Computed values

Task: estimate the HSE06 result for AcSb in Fm-3m.
Answer: calculated minimum direct band gap 0.63 eV

Q: What does HSE06 give for Sr5Bi2Te2S6 in P-3m1?
A: The calculated minimum direct band gap is 1.60 eV.

Task: estimate the HSE06+D3 result for NaYHgS3 in Cmcm.
Answer: calculated minimum direct band gap 2.48 eV, calculated band gap with SOC 2.47 eV, volumetric mass density 5.07 g/cm³ and energy relative to the most stable decomposition products 151 meV/atom

Task: estimate the HSE06 result for CaY2O4 in Fd-3m.
Answer: calculated minimum direct band gap 5.93 eV, calculated band gap with SOC 5.81 eV, volumetric mass density 4.25 g/cm³ and energy relative to the most stable decomposition products 43 meV/atom

Q: What does HSE06 give for RbLaCdS3 in Cmcm?
A: The calculated minimum direct band gap is 3.51 eV.

Q: What does HSEsol give for jeppeite (K2Ti6O13)?
A: The calculated minimum direct band gap is 4.66 eV, the volumetric mass density is 3.68 g/cm³ and the energy relative to the most stable decomposition products is -20 meV/atom.
Measurements on K2Ti6O13 (C2/m) find a band gap of 3.5 eV (powder) and a density of 3.3 g/cm³ (single crystal, whisker).

Q: What does HSE06 give for Ba6ZrO8 in Fm-3m?
A: The calculated minimum direct band gap is 4.02 eV.

Q: What does r2SCAN+rVV10 give for zinc-blende AlAs in F-43m?
A: The calculated minimum direct band gap is 2.66 eV.
When it is measured, the smallest direct gap is 3.03 eV (zinc blende, 300 K).

Task: estimate the HSEsol result for BaW2O6(TeO3) in Pnma.
Answer: calculated minimum direct band gap 4.24 eV, calculated band gap with SOC 4.08 eV, volumetric mass density 6.87 g/cm³ and energy relative to the most stable decomposition products -13 meV/atom

Task: estimate the HSE06 result for CsAgZrTe3 in P21/m.
Answer: calculated minimum direct band gap 0.76 eV and calculated band gap with SOC 0.52 eV

Q: What does r²SCAN give for BaZnO2 in Cmcm?
A: The calculated minimum direct band gap is 2.82 eV.

Q: What does HSE06+D3 give for Cd2ZnSe3 in Imm2?
A: The calculated minimum direct band gap is 1.78 eV, the calculated band gap with SOC is 1.66 eV, the volumetric mass density is 5.67 g/cm³ and the energy relative to the most stable decomposition products is 7 meV/atom.
As measured, Cd2ZnSe3 (alloy, P63mc) has a band gap of 1.99 eV (295 K, photoluminescence).

Q: What does HSE06 give for Lu2MgTe4 in Fd-3m?
A: The calculated minimum direct band gap is 1.40 eV and the calculated band gap with SOC is 1.07 eV.

Q: What does r2SCANh give for SrCu2O2 in I41/amd?
A: The calculated minimum direct band gap is 2.91 eV, the calculated band gap with SOC is 2.87 eV, the volumetric mass density is 5.63 g/cm³ and the energy relative to the most stable decomposition products is 18 meV/atom.
In experiments on it, the band gap is 3.3 eV, the band gap is 3.2 eV (p-type) and the density is 5.51 g/cm³ (single crystal, direct density measurement).

Q: What does HSE06 give for ordered CdSe0.75S0.25 in Pmn21?
A: The calculated minimum direct band gap is 1.72 eV.

Q: What does HSEsol give for rock-salt MgTe?
A: The calculated minimum direct band gap is 3.15 eV and the volumetric mass density is 4.93 g/cm³.
Experiment gives MgTe (F-43m) a band gap of 3.5 eV (quoted in the Experimental column of Table 1). Experiment gives MgTe (wurtzite, P63mc) a density of 3.85 g/cm³.

Q: What does HSE06 give for tetragonal BiOBr?
A: The calculated minimum direct band gap is 3.30 eV.
In the lab, BiOBr (P4/nmm) shows a smallest direct gap of 3.0 eV (293 K, optical absorption).

Task: estimate the HSE06 result for hexagonal BiPO4 in P3121.
Answer: calculated minimum direct band gap 5.90 eV

Q: What does HSE06 give for Ba3Al2P4 in C2/c?
A: The calculated minimum direct band gap is 1.76 eV and the calculated band gap with SOC is 1.76 eV.

Task: estimate the HSE06 result for orthorhombic CaHfO3.
Answer: calculated minimum direct band gap 6.15 eV

Task: estimate the HSE06 result for tetragonal BaMoO4.
Answer: calculated minimum direct band gap 5.50 eV and calculated band gap with SOC 5.49 eV
Experimentally, it has a band gap of 4.43 eV (Urbach fit of absorption edge) and an optical gap of 4.3 eV (scheelite, powder, solid-state synthesis at 900 C, crystallite size 154 nm, UV-Vis absorption).

Q: What does r2SCAN+rVV10 give for AgInSeS in I212121?
A: The calculated minimum direct band gap is 0.60 eV.

Q: What does HSE06 give for SrAl4O7 in C2/c?
A: The calculated minimum direct band gap is 5.55 eV.
When SrAl4O7 (C2/c) is measured, the optical gap is 5.11 eV (powder, doped with 15% Dy3+, combustion synthesis, UV absorption).

Q: What does r2SCANh give for orthorhombic MgGeN2 in Pna21?
A: The calculated minimum direct band gap is 4.14 eV, the calculated band gap with SOC is 4.14 eV, the volumetric mass density is 4.45 g/cm³ and the energy relative to the most stable decomposition products is -255 meV/atom.
As measured, MgGeN2 (Pna21) has a density of 4.41 g/cm³ (X-ray density, X-ray powder diffraction). As measured, MgGeN2 (Pna21) has a band gap of 4.28 eV (film, optical transmittance).